formula & symmetry & case & functional & remark & result & experiment \\
\hline
BeMg₄SSe₄ & R3m, no. 160 & - & DFT-r2SCAN & - & mass density 3.182 g/cc; mean nearest-neighbour (NN) spacing 2.433 Å; a-axis length 4.045 Å; unit-cell parameter c 50.18 Å; ⟨d⟩ from the Mg site to its 4 NNs 2.519 Å & - \\
Rb4TeSeS4 & Cm & - & DFT-r2SCAN & without LO-TO splitting & ω_max(Γ) 367 cm-1 & - \\
LiIrSe₂ & P3̄m1, no. 164 & - & DFT-PBEsol & - & hole effective mass m_h* harmonically averaged over directions 0.575 m_e; G_H 40.85 GPa; Young's modulus (Voigt–Reuss–Hill average) 102.0 GPa; elastic modulus C11 174.2 GPa; elastic modulus C12 58.63 GPa & - \\
Mg₂CdZnSe₃S & Amm2, no. 38 & - & DFT-r2SCAN & - & volume 25.1 Å^3/atom & - \\
Nb₂CSi & Imm2, no. 44 & - & vdW-DF2 & doubtful: the cells may differ in a second way, such as a distortion that only some of them made, so their differences needn't come from the stated change & N(E) within ~0.2 eV of E_F 0.346 states/eV per atom; Fermi velocity averaged over the Fermi surface 2.505 10⁵ m/s & - \\
FeSi & Pm3̄m, no. 221 & - & WC & - & volume 10.3 Å^3/atom & - \\
Ta₂Si & P3̄m1, no. 164 & -1% equibiaxial strain in (101̄0) & mBEEF & - & N(E) within ~0.2 eV of E_F 0.399 states/eV per atom; Fermi velocity averaged over the Fermi surface 5.493 10⁵ m/s; E(ε) − E(0) 1.081 meV atom⁻¹; mean in-plane normal stress in the tension-positive convention -1.139 GPa & - \\
MoPt2-type VPt₂ & - & - & PBEsol+DMFT & - & long-time d-shell moment in the paramagnet (maximum over sites) 0.299 μB; highest instantaneous on-site magnetic moment of the d electrons 1.912 μB; quasiparticle mass enhancement 1.266 & - \\
Lu4Se5S & P-1 & - & DFT-r2SCAN & doubtful & conduction-band effective mass 0.42 m_e & - \\
Rh₂CdGa₃ & Fmmm, no. 69 & - & DFT-PBEsol & - & calculated electronic band gap 0.00 eV & - \\
CNb2 & P-3m1 & - & DFT-r2SCAN & - & N(E) within ~0.4 eV of E_F 0.416 states/eV per atom; highest phonon frequency at q = 0 for the cell used in the calculation 637.0 cm-1 & - \\
CsLiI₂ & P4/nmm, no. 129 & uniaxial ε_[001] = +3%, ε_⊥ = 0 & mBJ & - & calculated lowest direct band-gap energy E_dir 5.251 eV & - \\
Cu₃GaS₄ & I4̄2m, no. 121 & - & DFT-HSE06 & - & N(E) within ~0.2 eV of E_F 0.567 states/eV per atom & - \\
Hf₂NbSe₆ & R3̄, no. 148 & - & HSE12s & - & calculated electronic band gap 0.00 eV & - \\
AuSn2 & Pnnm & - & MACE-MPA-0 (machine-learned potential) & doubtful: it relaxed to a cell whose proportions differ from the given one's by over 8% & volume 26.6 Å^3/atom & AuSn2 (Pbca): volume = 23.88 Å³/atom (diffraction) \\
W2RhC & P63/mmc & - & DFT-PBEsol & - & wavenumber of the lowest-lying optical phonon at the Brillouin zone centre (negative if imaginary) 49.97 cm-1; phonon-limited in-plane resistivity ρ_ab at 300 K 21.79 μΩ-cm; 300 K lattice-scattering resistivity along c 22.69 μΩ-cm; total EPC strength λ 0.631; electronic mean free path ℓ at 300 K 3.890 nm & - \\